First-principles data

DFT-r2SCAN gives Mg3SiSe4Cl2 (Pnma) an average volume per atom of 23.1 Å^3/atom.
r2SCANh gives PbScLi (F-43m) an average volume per atom of 25.5 Å^3/atom.
DFT-r2SCAN predicts that Fe8Nb4Y (P6/mmm) has an average volume per atom of 14.8 Å^3/atom.
DFT-r2SCAN gives CsSbS2 (C2/c) an average volume per atom of 37.2 Å^3/atom. As measured, CsSbS2 (P21/c) has a volume of 32.64 Å³/atom (diffraction).
r2SCAN+U gives lithium iron dioxide (Imma) an average volume per atom of 8.8 Å^3/atom.
DFT-r2SCAN predicts that Pt4Lu3Si4 (Immm) has an average volume per atom of 17.0 Å^3/atom.
DFT-r2SCAN gives Sn4ReLi (I4/mcm) an average volume per atom of 21.3 Å^3/atom.
r2SCAN+U gives Fe4Cu3LiO12 (Im-3) an average volume per atom of 9.7 Å^3/atom.